Simulation summary

With r²SCAN, we obtain for the (1 1 4) facet of Bi₂BrO₄Tb [P4/mmm] (BiO₂-terminated, with TbBr beneath, from the bulk band edges) (remark: 4f levels left out) an ionization energy of 5.69 eV.
Calculations on the (112̄0) facet of In₇S₁₀ [R32] (S-terminated, with 2 S beneath, from the bulk band edges) with HSE06 yield an ionization energy of 6.79 eV.
With r²SCAN, we obtain for the (112̄0) facet of B₃Ba₃InO₉ [R3̄] (terminated by half a plane of Ba₂O₂, with Ba beneath, from the bulk band edges) an ionization energy of 3.79 eV.
With r²SCAN+rVV10, we obtain for the (1 0 0) facet of ordered SnTe₀.₂Se₀.₈ [I4] (Se-terminated, with Sn beneath, from the bulk band edges) an ionization energy of 4.41 eV.
Calculations on the (100) surface of CsCoCl3·2H2O [Pcca] (ending in CsCl over H, from the bulk band edges) with HSE06 yield an ionization energy of 6.62 eV.
With HSE06, we obtain for the (1 0 1̄) facet of ordered Mg₀.₅Hg₀.₅S [Cm] (S-terminated, with MgHgS beneath, from the bulk band edges) an ionization energy of 6.71 eV.
Calculations on the (1 3 0) facet of HfS₅Sr₂Zn [Cmc2₁] (S-terminated, with S and S beneath, from the bulk band edges) with r²SCAN yield an ionization energy of 5.81 eV.
With r²SCAN, we obtain for the (1 1 0) facet of NiSi₆₄ [P4̄3m] (NiSi₁₆-terminated, with 16 Si beneath, from the bulk band edges) an ionization energy of 5.00 eV.
With r²SCAN+U, we obtain for the (11-1) surface of SrV(PO4)2 [C2/m] (ending in O over half a plane of Sr and PO, from the bulk band edges) an ionization energy of 6.89 eV.
With r²SCAN, we obtain for the (1 1 0) facet of P₂Pd [C2/c] (terminated by half a plane of Pd, with P beneath, from the bulk band edges) an ionization energy of 4.91 eV.
Calculations on the (011̄2) facet of Ba₃S₆ScY [R3̄c] (terminated by half a plane of BaY, with S beneath, from the bulk band edges) with HSE06 yield an ionization energy of 4.03 eV.
Calculations on the (-112) surface of NaTbP2S6 [P-1] (ending in half a plane of S over half a plane of S and S, from the bulk band edges) with HSE06 (remark: 4f levels left out) yield an ionization energy of 6.80 eV.
With HSE06, we obtain for the (110) surface of AgZn2AlSe4 [I-42m] (ending in Se over 2 Zn, from the bulk band edges) an ionization energy of 6.40 eV.
With r²SCAN+U, we obtain for the (0001) surface of SrNi2(AsO4)2 [R-3] (ending in half a plane of Sr over O, from the bulk band edges) an ionization energy of 5.78 eV.
With HSE06, we obtain for the (213̄4) facet of Bi₃S₆Sc [R3̄] (Bi₂S₃-terminated, with S beneath, from the bulk band edges) an ionization energy of 5.91 eV.
With HSE06, we obtain for the (1 0 0) facet of Ba₂NbO₆Tb [I4/m] (O-terminated, with O and Ba₂TbNbO₂ beneath, from the bulk band edges) (remark: 4f levels left out) an ionization energy of 6.77 eV.
With r²SCAN, we obtain for the (1 1 0) facet of In₃O₈P₂ [I4̄3d] (terminated by half a plane of O, with O (out of PO₃), half a plane of In₂P₂O₄, PO₂ (out of PO₃), half a plane of O and In₄O₂ beneath, from the bulk band edges) an ionization energy of 7.63 eV.
Calculations on the (101̄4) facet of NaNdS₂ [R3̄m] (NaNdS₂-terminated, with NaNdS₂ beneath, from the bulk band edges) with HSE06 (remark: 4f levels left out) yield an ionization energy of 5.72 eV.
With r²SCAN+rVV10, we obtain for the (0 0 1) facet of PSe [P2₁/c] (P-terminated, with Se beneath, from the bulk band edges) an ionization energy of 5.79 eV.
With HSE06, we obtain for the (101̄0) facet of As₂Mg₂Zn [P3m1] (terminated by half a plane of Mg, with MgAs beneath, from the bulk band edges) an ionization energy of 3.64 eV.
With HSE06, we obtain for the (0 0 1) facet of O₆Ta₂Zn [P4₂/mnm] (terminated by half a plane of ZnO₂, with Ta beneath, from the bulk band edges) an ionization energy of 7.77 eV.
With r²SCAN+U, we obtain for the (0 1 0) facet of HfO₄V [C2/m] (HfO4V-terminated, with HfO4V beneath, from the bulk band edges) an ionization energy of 5.59 eV.
Calculations on the (0 1 0) facet of orthorhombic FeGaO₃ [Pna2₁] (O-terminated, with half a plane of O and Fe beneath, from the bulk band edges) with r²SCAN+U yield an ionization energy of 7.43 eV.
Calculations on the (1 1 0) facet of zircon O₄ScV (terminated by 2 O, with ScV beneath, from the bulk band edges) with r²SCAN yield an ionization energy of 8.22 eV.
Calculations on the (1 0 1) facet of LaO₃Y [Ibca] (YO₂-terminated, with O beneath, from the bulk band edges) with HSE06 yield an ionization energy of 5.38 eV.
With HSE06, we obtain for the (0 0 1) facet of O₃SeSr [P2₁/m] (O-terminated, with Se beneath, from the bulk band edges) an ionization energy of 6.38 eV.
With r²SCAN+rVV10, we obtain for the (0001) facet of Se₂Zr [R3̄m] (Se-terminated, with Zr beneath, from the bulk band edges) an ionization energy of 5.93 eV. Experiment gives Se2Zr (P-3m1) an ionisation energy of 6.12 eV (single crystal, (001) face, photoemission).
Calculations on the (0 1 0) facet of C₃Mg₂ [C2/m] (C3Mg2-terminated, with C3Mg2 beneath, from the bulk band edges) with HSE06 yield an ionization energy of 4.49 eV.
Calculations on the (101̄4) facet of ordered Mg₀.₅Zn₀.₅Te [R3m] (terminated by half a plane of MgZn, with Te beneath, from the bulk band edges) with HSE06 yield an ionization energy of 6.35 eV.
With HSE06, we obtain for the (145̄0) facet of La₃O₆Y [R3̄] (O-terminated, with LaO beneath, from the bulk band edges) an ionization energy of 5.18 eV.
Calculations on the (0 0 1) facet of AsSe₂ [C2] (Se-terminated, with Se and As beneath, from the bulk band edges) with HSE06 yield an ionization energy of 5.48 eV.
With r²SCAN, we obtain for the (001) surface of Cu2CdSiTeSe3 [Cm] (ending in half a plane of Cu over Te, from the bulk band edges) an ionization energy of 4.56 eV.